Calculated properties

Ni2CuAl4 (space group R3m) was studied in DFT (PBEsol), where its volume equals 13.3 Å³ per atom.
Au1 Ga6 La1 (space group P4/mmm, tetragonal) ((001) in-plane biaxial strain of +1.5%) was studied in DFT (PBEsol), where its near-Fermi-level density of states (DOS, window half-width ≈ 0.2 eV) equals 0.273 states/eV per atom, its energy relative to the unstrained structure equals 3.509 meV per atom and its average in-plane stress (tensile positive) equals 1.909 GPa.
Ge1 Nb1 Si1 Zr1 (space group Pmmm, orthorhombic) ((100) in-plane biaxial strain of +0.5%) was studied in PET-OMat-S (machine-learned potential), where its volume equals 17.8 Å³ per atom.
Within rev-vdW-DF2, 1T-hafnium diselenide (space group P3̄m1, trigonal) (+1.5% uniaxial strain parallel to [11̄00]) is found to have a computed VBM–CBM gap of 0.35 eV. In experiments on unstrained HfSe2 (P-3m1), the band gap is 1.31 eV (20 K, transmittance and thermoreflectance).
Nb1 Rh1 (space group P4/mmm, tetragonal) was studied in RPA@r2SCAN (remark: doubtful: it includes the strain energy of another functional's geometry), where its ΔHf equals -0.43 eV per atom.
Within r2SCAN0, Sr2CaGa2P4 (space group P1) (+1.5% uniaxial strain along [100]) is found to have a computed min. direct gap of 2.761 eV.
Co1 In3 Ni2 (space group P4/mmm, tetragonal) was studied in SevenNet-0 (machine-learned potential), where its softest optical mode frequency at q = 0 (negative if unstable) equals 63.99 1/cm.
L12 PdCu3 (space group Pm-3m) (-2% uniaxial strain along [001]) was studied in PET-OMAD-S (machine-learned potential), where its energy relative to the unstrained structure equals 1.184 meV per atom and its stress along the uniaxial loading direction (positive for tension) equals -1.460 GPa.
C1 Ge3 Pb1 Si3 (space group P3m1, trigonal) was studied in DFT (LDA), where its computed VBM–CBM gap equals 0.00 eV.
Within hybrid DFT (HSE06), SrCaAu2Ga2 (space group P-3m1) (-1% uniaxial strain along [0001]) (remark: doubtful: the k-mesh, or the interpolation on it, may be too coarse) is found to have a near-Fermi-level density of states (DOS, window half-width ≈ 0.2 eV) of 0.399 states/eV per atom.
Au1 Br6 Cu1 K2 (space group I4/mmm, tetragonal) was studied in rSCAN (remark: doubtful: it includes the strain energy of another functional's geometry), where its ΔHf equals -1.08 eV per atom.
Within r2SCAN+D4+SOC, Ag2 Cu1 Fr3 P2 (space group C2/m, monoclinic) (remark: doubtful: it includes the strain energy of another functional's geometry) is found to have a ΔHf of -0.33 eV per atom.
Within DFT (r2SCAN), Zr3Pt2Si4 (space group C2/m) is found to have an average nearest-neighbor distance at the 4-coordinate Pt site of 2.433 Å.
Within HSE06+D3(BJ), Nb3 O10 V1 (space group Pm, monoclinic) is found to have a computed min. direct gap of 3.308 eV.
Au1 Ca2 Cl1 O2 (space group R3̄m, rhombohedral) was studied in DFT (PBEsol), where its volume equals 18.5 Å³ per atom.
Au1 Nb1 S3 (space group P2₁/m, monoclinic) was studied in rev-vdW-DF2, where its volume equals 21.1 Å³ per atom.
Within OFR2, Fe5 Ga1 V4 (space group P4/mmm, tetragonal) is found to have a near-Fermi-level density of states (DOS, window half-width ≈ 0.2 eV) of 0.848 states/eV per atom, a spin polarization near the Fermi level of 63.82 % and a largest atomic spin magnetic moment of 1.255 μB.
Within TM, La1 O6 Sb1 Sn1 (space group P3̄1m, trigonal) is found to have a volume of 14.5 Å³ per atom.
Within PET-OMat-S (machine-learned potential), Al3 Ga3 In2 P8 (space group P3m1, trigonal) is found to have a Voigt–Reuss–Hill shear modulus of 41.44 GPa, a Hill-averaged Young's modulus of 104.3 GPa, an elastic stiffness constant C11 of 129.5 GPa, an elastic stiffness constant C12 of 47.74 GPa, an elastic stiffness constant C13 of 34.18 GPa and an elastic stiffness constant C33 of 156.2 GPa.
Fe1 Ga1 O8 Ta2 (space group Cm, monoclinic) was studied in hybrid DFT (HSE06), where its largest atomic spin magnetic moment equals 4.245 μB.
Ba1 Co2 Ge1 (space group P6₃/mmc, hexagonal) (under 3 GPa) was studied in DFT (LDA), where its near-Fermi-level density of states (DOS, window half-width ≈ 0.2 eV) equals 1.241 states/eV per atom, its spin polarization near the Fermi level equals -43.67 % and its largest atomic spin magnetic moment equals 0.472 μB.
Within DFT (r2SCAN), O8 S1 Se1 Te2 (space group Cm, monoclinic) (+1% uniaxial strain parallel to [010]) is found to have a CBM effective mass of 0.54 m_0.
cubic potassium hexafluoroaluminate ((001) in-plane biaxial strain of +2%) was studied in SevenNet-l3i5 (machine-learned potential), where its volume equals 17.0 Å³ per atom.
Within DFT (PBEsol), Rb2TeBr2Cl2I2 (space group C2/m) (-3% uniaxial strain along [010]) is found to have a volume of 35.6 Å³ per atom.